First-principles data

Mo<sub>2</sub>RuAl (space group Immm, no. 71) by MS2 -> formation energy -0.3 eV/atom
In<sub>3</sub>Al<sub>2</sub>AsSb<sub>4</sub> (space group R3m, no. 160) by HISS -> atomic volume 31 Å³/atom
KCdI<sub>2</sub>Br (space group P4/mmm, no. 123) by PET-MAD-S 1.6 (machine-learned potential) -> bulk modulus B 23 GPa
CaMn<sub>2</sub>Si<sub>2</sub>N (space group I4/mmm, no. 139) by DFT (PBEsol) (remark: not the ground state) -> net magnetic moment μ 0.3 μB per atom
Mn<sub>2</sub>C (space group I4/mcm, no. 140), in the Mn<sub>2</sub>B lattice by HSE06 hybrid DFT -> N(E) within ~0.2 eV of E<sub>F</sub> 0.230 states/eV per atom, spin polarisation of the electronic states near the Fermi level 7.09 %, largest local magnetic moment (spin contribution) 2.941 Bohr magnetons
Nb<sub>2</sub>Se (space group P4/nmm, no. 129) by r2SCAN+D3(BJ) -> atomic volume 19 Å³/atom; vs experiment: Nb2Se (C2/m): volume 18.51 Å³/atom (diffraction)
LuScB2O6 (space group R-3), +0.5% uniaxial strain along [0001] by CAM-B3LYP -> calculated minimum direct band gap 9.949 eV, energy relative to the unstrained structure 0.122 meV atom⁻¹, axial stress under uniaxial loading (tensile positive) 0.736 GPa
La2Mn2O3Te2 (space group Immm) by DFT (PBEsol) -> atomic volume 19 Å³/atom
GaAl<sub>4</sub>N<sub>2</sub>As<sub>3</sub> (space group I-4m2, no. 119), in the GaAl<sub>4</sub>N<sub>2</sub>P<sub>3</sub> lattice by HSE06 hybrid DFT (remark: without LO-TO splitting) -> maximum zone-center phonon frequency (no LO-TO splitting) 609 cm-1
CdGaAsS (space group R3m, no. 160) by HLE17 -> harmonic mean of the directional hole effective masses 0.153 m0
SiSn (space group P-6m2, no. 187), biaxial ε<sub>∥</sub> = -2%, (0001) plane by DFT (PBEsol) -> lowest zone-center optical phonon frequency (negative if imaginary) 41.81 cm-1, direction-averaged lattice contribution to the thermal conductivity at room temperature 45.56 W/(m·K), lattice thermal conductivity perpendicular to the c axis at room temperature 50.99 W/(m·K), c-axis lattice thermal conductivity at room temperature 34.72 W/(m·K), mean phonon thermal conductivity κ<sub>ph</sub> at room temperature, excluding phonon-isotope scattering 52.43 W/(m·K)
Mg8SeSTe6 (space group Pm, no. 6) by HSE06 hybrid DFT -> d<sub>min</sub>(Se–first shell) 2.584 Å, longest center-to-vertex distance in the Se coordination polyhedron 2.586 Å
CuZnAs (space group Cmcm, no. 63) by r2SCAN+rVV10 -> atomic volume 16 Å³/atom
LaAg<sub>4</sub>Zn<sub>2</sub> (space group I4/mmm, no. 139) by DFT (PBEsol) -> formation energy -0.2 eV/atom
tantala (space group C2/m, no. 12), biaxial ε<sub>∥</sub> = -2%, (100) plane by r2SCAN+D3(BJ)-ATM+SOC -> atomic volume 16 Å³/atom; vs experiment: unstrained Ta2O5 (Pmmm): volume 12.73 Å³/atom (diffraction)
GaAl<sub>3</sub>As<sub>2</sub>Bi<sub>2</sub> (space group Cm, no. 8) by HSE06 hybrid DFT -> atomic volume 27 Å³/atom
Sc<sub>2</sub>SeS (space group R-3m, no. 166) by DFT (PBEsol) (remark: without LO-TO splitting) -> maximum zone-center phonon frequency (no LO-TO splitting) 355 cm-1
La<sub>2</sub>AgIn<sub>3</sub> (space group P3m1, no. 156) by MS1 -> N(E) within ~0.2 eV of E<sub>F</sub> 0.175 states/eV per atom
LaPtGe2Sn (space group I4mm) by r2SCAN meta-GGA -> atomic volume 22 Å³/atom
BeZn<sub>3</sub>Te<sub>4</sub> (space group P-4m2, no. 115) by DFT-LDA (remark: doubtful: it includes the strain energy of another functional's geometry) -> formation energy -0.4 eV/atom
K<sub>2</sub>CaBr<sub>4</sub> (space group C2/m, no. 12) by r2SCAN meta-GGA -> formation energy -2.2 eV/atom
Cs<sub>2</sub>BaZn<sub>2</sub>Se<sub>3</sub>S (space group Cm, no. 8) by r2SCAN meta-GGA -> conduction-band effective mass 0.30 m0
MgZn<sub>3</sub>S<sub>4</sub> (space group P-43m, no. 215), biaxial ε<sub>∥</sub> = -1.5%, (001) plane by r2SCAN meta-GGA -> atomic volume 20 Å³/atom
Rh3Cu (space group P4/mmm), on the lattice of Ag3Cu by HSE06 hybrid DFT -> calculated band gap 0.0 eV
RbLaSe<sub>2</sub> (space group P-3m1, no. 164) by r2SCAN meta-GGA -> harmonic mean of the directional hole effective masses 0.700 m0
BaAuSi<sub>2</sub>P<sub>3</sub> (space group P2<sub>1</sub>/m, no. 11) by MACE-MPA-0 (machine-learned potential) -> bulk modulus B 36 GPa
YPtAg (space group Cmcm, no. 63) by r2SCAN meta-GGA -> lattice parameter along the a axis 4.533 Å, b 9.628 Å, unit-cell edge length c 5.610 Å, theoretical density 10.63 g/cm^3, mean distance to the closest neighbouring atom 2.865 Å
Zr<sub>3</sub>IrCoNiAl<sub>3</sub> (space group P-6, no. 174) by TPSS -> formation energy -0.7 eV/atom
AgAs2Ca2Cu (space group P-6m2, no. 187) by HSE06 hybrid DFT -> formation energy -0.9 eV/atom
Na<sub>2</sub>LiIrBr<sub>6</sub> (space group P-3m1, no. 164) by r2SCAN meta-GGA -> harmonic mean of the directional hole effective masses 2.126 m0
CsAg<sub>2</sub>RhF<sub>6</sub> (space group R-3, no. 148), uniaxial strain ∥ [11-20]: +1.6%, transverse dimensions constant by PET-OMat-S (machine-learned potential) -> energy relative to the unstrained structure 0.845 meV atom⁻¹, axial stress under uniaxial loading (tensile positive) 0.907 GPa
gallium tantalate (space group Cmmm, no. 65), uniaxial [100] strain of +2% by r2SCAN meta-GGA -> atomic volume 11 Å³/atom